formula; symmetry; case; method; remark; result; observed
C4Nb2TaTi; Pmmm; -; r2SCAN+D3(BJ)-ATM; -; formation energy -0.83 eV/atom; -
MgZrRuAu; P4mm; -; GGA-PBEsol; -; "density of states within about 0.2 eV of the Fermi level 0.544 states/eV per atom; mean Fermi velocity 4.294 10⁵ m/s; shear modulus (Hill average) 46.00 GPa; Young's modulus (Hill average) 123.0 GPa; elastic constant C11 196.6 GPa; elastic constant C12 93.07 GPa"; -
ErPt5; P6/mmm; -; r²SCAN; -; volume 18.0 Å³/atom; -
InTi3; I4/mmm; uniaxial strain ε = +1% along [001]; r²SCAN; -; lowest optical phonon at the zone centre (negative if imaginary) 131.6 cm⁻¹; -
Hf5W; P4/mmm; -; GAM; -; lowest optical phonon at the zone centre (negative if imaginary) 66.95 cm⁻¹; -
Ga5P4Sb; Imm2; +0.5% biaxial strain in the (100) plane; HSE; without LO-TO splitting; highest zone-center phonon frequency 380 cm-1; -
rock-salt TaC; Fm-3m; +1.5% uniaxial strain along [110]; HSE; -; volume 11.1 Å³/atom; unstrained TaC (Fm-3m): volume 11.04 Å³/atom (diffraction)
CuNbO3; C2/m; biaxially strained by +1.6% in the (001) plane; GGA-PBEsol; without LO-TO splitting; highest zone-center phonon frequency 885 cm-1; -